DFT results

With r²SCAN, we obtain for CuAg₂Ge₂Si₃P₆ in #121 a volume of 18.4 Å^3/atom.
Calculations on vanadium tungsten oxide (VWO₅) in #62 with r²SCAN+U yield a volume of 14.9 Å^3/atom.
As measured, MnS (F-43m) has a volume of 21.95 Å³/atom (diffraction). With r²SCAN, we obtain for zinc-blende manganese sulfide a volume of 21.3 Å^3/atom.
In the lab, Na3Li3Fe2F12 (Ia-3d) shows a volume of 11.88 Å³/atom (diffraction). Calculations on garnet-type Na₃Li₃Fe₂F₁₂ with r²SCAN yield a volume of 11.6 Å^3/atom.